Q: What does DFT-PBE give for neutral Li at an interstitial site (Liᵢ) in hexagonal MoWSe₂Te₂ (P6̄m2) (24-atom supercell, elemental reference states) (remark: doubtful: it includes the strain energy of another functional's geometry)?
A: The formation energy is 0.03 eV.

Q: What does SevenNet-l3i5 (machine-learned potential) give for monoclinic SnGe₂Si (Cm)?
A: The energy of mixing from Ge3Si and Sn3Si in the R3m structure is 17.00 meV/atom.

Task: estimate the PW91 result for the (010) surface plane of orthorhombic PdRuGe₂ (Pmn2₁) (d_slab = 17.4 Å) (remark: doubtful: it includes the strain energy of another functional's geometry).
Answer: surface energy 1.85 J/m2

Task: estimate the WC result for Mn substituting for Mo in VMoO2 (P-3m1) (25% Mn).
Answer: density of states within about 0.4 eV of the Fermi level 0.595 states/eV per atom, spin polarisation near the Fermi level 4.43 %, net spin moment of the cell 3.257 μB and largest spin moment on one atom 3.162 μB

Task: estimate the DFT-PBEsol result for As at the Si position (As_Si) (next to 1 Nb, 5 Pt and 2 Si) in orthorhombic Pt₂NbSi₃ (Pmc2₁) (site fraction 1/12).
Answer: lattice constant a 3.580 Å, lattice constant b 9.268 Å, lattice constant c 5.497 Å, mean distance from the doped site to its 8 nearest neighbours 2.658 Å and change in volume per atom 0.781 %

Task: estimate the revPBE+D3 result for the (110) surface plane of B1 barium monosulfide (d_slab = 11.2 Å).
Answer: surface energy 0.87 J/m2

Task: estimate the DFT (r2SCAN) result for Zr at the La position (Zr_La) in rocksalt lanthanum monoarsenide (site fraction 1/27) (remark: doubtful: it includes the strain energy of another functional's geometry).
Answer: substitution energy 1.36 eV

Task: estimate the DFT (LDA) result for the (001) surface plane of cubic manganese disulphide (MnS₂) (Pa3̄) (d_slab = 5.5 Å) (remark: doubtful: it includes the strain energy of another functional's geometry).
Answer: surface energy 1.28 J/m2

Q: What does DFT (r2SCAN) give for monoclinic TaHfSe₃Te (Pm)?
A: The density of states within about 0.4 eV of the Fermi level is 0.399 states/eV per atom.

Task: estimate the r²SCAN+D3(BJ) result for the (100) surface plane of monoclinic SnGeSiN₄ (P2₁/m) (d_slab = 14.2 Å) (remark: doubtful: the gap is so narrow that the bands may be crossed or inverted).
Answer: theoretical band gap 0.13 eV

Q: What does DFT (r2SCAN) give for the (110) surface plane of rocksalt yttrium monoantimonide (Fm3̄m) (d_slab = 10.8 Å)?
A: The theoretical band gap is 0.00 eV.

Task: estimate the DFT (LDA) result for a free-standing 2D crystal of 1T-hafnium(IV) sulfide (P3̄m1) (layer count 2).
Answer: electron affinity 5.48 eV

Q: What does r²SCAN+D3(BJ) give for Al at the Sn position (Al_Sn) (next to 3 S and 3 Se) in trigonal Sn₂TiS₄Se₂ (P3m1) (12.5% Al substitution) (remark: doubtful)?
A: The net spin moment of the cell is 0.171 μB and the largest spin moment on one atom is 0.023 μB.

Task: estimate the DFT-PBEsol result for hexagonal MoHfN₂ (P6̄m2) (remark: without LO-TO splitting).
Answer: highest zone-center phonon 552 cm-1

Task: estimate the DFT-PBEsol result for trigonal Sn₂MgBr₆ (P3̄1m) (remark: doubtful).
Answer: static dielectric constant 18.9

Q: What does DFT (LDA) give for monoclinic SnVS₄ (P2/m) (remark: doubtful: it includes the strain energy of another functional's geometry)?
A: The formation energy is -0.76 eV/atom.

Task: estimate the vdW-DF-C09 result for a neutral C vacancy (next to 4 Hf and 2 Zr) in Hf3ZrC4 (Cmmm) (32-atom cell).
Answer: density of states within about 0.4 eV of the Fermi level 0.178 states/eV per atom

Task: estimate the PET-OMat-S+D3(BJ) (machine-learned potential) result for Ba3SrS6 (Imm2).
Answer: formation energy -1.79 eV/atom

Q: What does DFT-PBEsol give for TaSi (P63/mmc) (remark: doubtful: it includes the strain energy of another functional's geometry)?
A: The formation energy is 0.29 eV/atom.

Q: What does DFT-PBEsol give for C at the N position (C_N) in tetragonal zirconium(III) nitride (ZrN) (I4/mmm) (25% C doping, -0.75% biaxial strain in the (001) plane)?
A: The density of states within about 0.4 eV of the Fermi level is 0.281 states/eV per atom.

Q: What does DFT (r2SCAN) give for orthorhombic silver aluminum ditelluride (AgAlTe₂) (Fdd2)?
A: The volume is 30.7 Å³/atom.
Experiment gives AgAlTe2 (I-42d) a volume of 29.31 Å³/atom (diffraction).

Task: estimate the DFT (LDA) result for the (112̄0) surface plane of trigonal sodium thiochromite (NaCrS₂) (P3̄m1) (d_slab = 7.0 Å).
Answer: work function 4.08 eV

Q: What does DFT (LDA) give for Ge substituting for P (site 1 of 2) in LaYP2O8 (I-4m2) (16.7% Ge) (remark: doubtful: the moment doesn't fit the electron count, so bands are partly filled on this k-mesh)?
A: The net spin moment of the cell is 0.841 μB and the largest spin moment on one atom is 0.128 μB.

Q: What does DFT-PBEsol give for a neutral Mg vacancy (6-fold site) in Mg2SiGeO6 (Cm) (30-atom cell, from the pure elements) (remark: doubtful: it includes the strain energy of another functional's geometry)?
A: The formation energy is 8.22 eV.

Task: estimate the DFT (r2SCAN) result for hexagonal AlNbTiC (P6̄m2).
Answer: density of states within about 0.2 eV of the Fermi level 0.342 states/eV per atom

Task: estimate the DFT (LDA) result for Fe2P-type Pt2Ge (P-62m).
Answer: density of states within about 0.4 eV of the Fermi level 0.214 states/eV per atom

Q: What does DFT-PBEsol give for trigonal Mo₃WTaP₅ (P3m1)?
A: The density of states within about 0.4 eV of the Fermi level is 0.395 states/eV per atom.

Task: estimate the hybrid DFT (HSE06) result for triclinic In₂CdSe₃S (P1).
Answer: theoretical band gap 2.01 eV

Q: What does DFT-PBE give for tetragonal AgLiO (I4/mmm)?
A: The bulk modulus is 64 GPa.

Q: What does DFT-PBEsol give for Na2TaNbO6 (R3)?
A: The electron effective mass is 0.61 m_e.

Task: estimate the HSEsol result for tetragonal In₄N₂PAs (I4̄2m).
Answer: theoretical gap between filled and empty levels 0.000 eV

Q: What does DFT-PBE give for Hf at the La position (Hf_La) (site 1 of 3) in monoclinic La₃Cs₃Si₂I₄ (Cc) (site fraction 1/6)?
A: The lattice constant a is 10.34 Å, the lattice constant b is 14.27 Å, the lattice constant c is 15.26 Å, the mean distance from the doped site to its 2 nearest neighbours is 2.599 Å and the change in volume per atom is -3.515 %.